Simulation summary

Ta8GaP3 (P422, No. 89) was studied in SevenNet-l3i5 (machine-learned potential), where its elastic constant C44 equals 90.41 GPa, its Poisson's ratio (Hill average) equals 0.345, its longitudinal speed of sound in a polycrystal equals 4.646 km/s, its transverse speed of sound in a polycrystal equals 2.262 km/s and its elastic Debye temperature equals 300.0 K.
IrAgZnGa (F-43m, No. 216) was studied in PBEsol, where its elastic constant C44 equals 80.65 GPa and its Poisson's ratio (Hill average) equals 0.410.
Measurements on MgV2O4 (Fd-3m) find an ordered moment of 0.47 μB (for V, the component along c, at a low temperature, by neutron diffraction, on a single crystal). MgV2O4 (Fd-3m, No. 227) (in the MgCo2O4 lattice) was studied in PBEsol, where its elastic constant C44 equals 45.10 GPa, its largest spin moment on one atom equals 1.373 μB and its Poisson's ratio (Hill average) equals 0.454.
Within MACE-MPA-0 (machine-learned potential), InRuNi2C (P4/mmm, No. 123) is found to have an elastic constant C44 of 46.15 GPa, a Poisson's ratio (Hill average) of 0.339, a longitudinal speed of sound in a polycrystal of 5.269 km/s, a transverse speed of sound in a polycrystal of 2.599 km/s and an elastic Debye temperature of 375.4 K.
Within PET-OMat-S (machine-learned potential), TiCu5As (P4/mmm, No. 123) is found to have an elastic constant C44 of 31.39 GPa and a Poisson's ratio (Hill average) of 0.426.
Within MACE-MPA-0 (machine-learned potential), Al2TeS (P4/mmm, No. 123) is found to have an elastic constant C44 of 15.69 GPa, a Poisson's ratio (Hill average) of 0.271, a longitudinal speed of sound in a polycrystal of 4.546 km/s, a transverse speed of sound in a polycrystal of 2.546 km/s and an elastic Debye temperature of 302.0 K.
Within MACE-MPA-0 (machine-learned potential), CoNi3PbGe (P3m1, No. 156) is found to have an elastic constant C44 of 31.88 GPa, a Poisson's ratio (Hill average) of 0.377, a longitudinal speed of sound in a polycrystal of 3.455 km/s, a transverse speed of sound in a polycrystal of 1.534 km/s and an elastic Debye temperature of 213.7 K.
MnFePdNi5 (P4/mmm, No. 123) was studied in PET-OMat-S (machine-learned potential), where its elastic constant C44 equals 122.8 GPa, its Poisson's ratio (Hill average) equals 0.239, its longitudinal speed of sound in a polycrystal equals 5.237 km/s, its transverse speed of sound in a polycrystal equals 3.066 km/s and its elastic Debye temperature equals 445.0 K.
Hf6ZnBi2 (P-62m, No. 189) was studied in SevenNet-0 (machine-learned potential), where its elastic constant C44 equals 30.87 GPa, its Poisson's ratio (Hill average) equals 0.404, its longitudinal speed of sound in a polycrystal equals 3.139 km/s, its transverse speed of sound in a polycrystal equals 1.262 km/s and its elastic Debye temperature equals 151.2 K.
Au4Ag (I4/m, No. 87) was studied in SevenNet-l3i5 (machine-learned potential), where its elastic constant C44 equals 15.91 GPa, its Poisson's ratio (Hill average) equals 0.445, its longitudinal speed of sound in a polycrystal equals 2.966 km/s, its transverse speed of sound in a polycrystal equals 0.932 km/s and its elastic Debye temperature equals 120.3 K.
Within MACE-MPA-0 (machine-learned potential), InAl6As3Sb4 (R3m) is found to have an elastic constant C44 of 21.44 GPa, a Poisson's ratio (Hill average) of 0.308, a Vickers hardness (empirical estimate) of 3.623 GPa, a longitudinal speed of sound in a polycrystal of 4.523 km/s, a transverse speed of sound in a polycrystal of 2.382 km/s and an elastic Debye temperature of 262.0 K.
Rb2Cd2AsBi (P4mm, No. 99) was studied in r2SCAN, where its elastic constant C44 equals 8.58 GPa, its Poisson's ratio (Hill average) equals 0.269, its longitudinal speed of sound in a polycrystal equals 2.618 km/s, its transverse speed of sound in a polycrystal equals 1.472 km/s and its elastic Debye temperature equals 152.2 K.
Within PET-OMat-S (machine-learned potential), Hf3Ta3GeSi2 (P-62m, No. 189) is found to have an elastic constant C44 of 94.75 GPa, a Poisson's ratio (Hill average) of 0.311, a longitudinal speed of sound in a polycrystal of 4.606 km/s, a transverse speed of sound in a polycrystal of 2.412 km/s and an elastic Debye temperature of 306.9 K.
Ta5Co (P4/mmm) was studied in MACE-MPA-0 (machine-learned potential), where its elastic constant C44 equals 36.62 GPa, its Poisson's ratio (Hill average) equals 0.400, its longitudinal speed of sound in a polycrystal equals 4.091 km/s, its transverse speed of sound in a polycrystal equals 1.671 km/s and its elastic Debye temperature equals 219.5 K.
YRhH6 (R-3m, No. 166) was studied in PET-OMat-S (machine-learned potential), where its elastic constant C44 equals 27.89 GPa, its Poisson's ratio (Hill average) equals 0.258, its longitudinal speed of sound in a polycrystal equals 4.887 km/s, its transverse speed of sound in a polycrystal equals 2.793 km/s and its elastic Debye temperature equals 456.9 K.
Mg3Hg4Se7 (R3m, No. 160) was studied in PET-MAD-S 1.6 (machine-learned potential), where its elastic constant C44 equals 13.21 GPa, its Poisson's ratio (Hill average) equals 0.361, its longitudinal speed of sound in a polycrystal equals 3.327 km/s, its transverse speed of sound in a polycrystal equals 1.553 km/s and its elastic Debye temperature equals 170.8 K.
BaCo3Ni2 (P6/mmm, No. 191) was studied in r2SCAN, where its elastic constant C44 equals 46.92 GPa and its largest spin moment on one atom equals 1.926 μB.
Within PBEsol, CoLi7 (Fm-3m) (remark: not the ground state) is found to have an elastic constant C44 of 18.28 GPa, a largest spin moment on one atom of 1.369 μB, a Poisson's ratio (Hill average) of 0.263, a longitudinal speed of sound in a polycrystal of 4.997 km/s, a transverse speed of sound in a polycrystal of 2.834 km/s and an elastic Debye temperature of 373.0 K.
Within MACE-MPA-0+D3(BJ) (machine-learned potential), Cs3ReO4 (I-42m) (remark: doubtful: it relaxed to a cell whose proportions differ from the given one's by over 8%) is found to have an elastic constant C44 of 8.95 GPa, a Poisson's ratio (Hill average) of 0.372, a longitudinal speed of sound in a polycrystal of 2.679 km/s, a transverse speed of sound in a polycrystal of 1.208 km/s and an elastic Debye temperature of 141.4 K.
Within SevenNet-0+D3(BJ) (machine-learned potential), NaAlTe2 (P-3m1, No. 164) is found to have an elastic constant C44 of 19.83 GPa, a Poisson's ratio (Hill average) of 0.322, a longitudinal speed of sound in a polycrystal of 3.877 km/s, a transverse speed of sound in a polycrystal of 1.988 km/s and an elastic Debye temperature of 222.8 K.
Within MACE-MPA-0 (machine-learned potential), In5N4Sb (R3m, No. 160) is found to have an elastic constant C44 of 10.60 GPa, a Poisson's ratio (Hill average) of 0.324, a longitudinal speed of sound in a polycrystal of 3.618 km/s, a transverse speed of sound in a polycrystal of 1.845 km/s and an elastic Debye temperature of 225.2 K.
Within PET-OMAD-S (machine-learned potential), W2Pt3 (I4/mmm, No. 139) is found to have an elastic constant C44 of 127.7 GPa, a Poisson's ratio (Hill average) of 0.315, a longitudinal speed of sound in a polycrystal of 4.617 km/s, a transverse speed of sound in a polycrystal of 2.401 km/s and an elastic Debye temperature of 323.6 K.
Sc2RuIr (Fm-3m, No. 225) was studied in r2SCAN, where its elastic constant C44 equals 69.95 GPa, its Poisson's ratio (Hill average) equals 0.296, its longitudinal speed of sound in a polycrystal equals 5.299 km/s, its transverse speed of sound in a polycrystal equals 2.852 km/s and its elastic Debye temperature equals 373.3 K.
VZnGa2 (I-4m2, No. 119) was studied in PET-MAD-S 1.6 (machine-learned potential), where its elastic constant C44 equals 77.50 GPa, its Poisson's ratio (Hill average) equals 0.213, its longitudinal speed of sound in a polycrystal equals 5.571 km/s, its transverse speed of sound in a polycrystal equals 3.363 km/s and its elastic Debye temperature equals 458.0 K.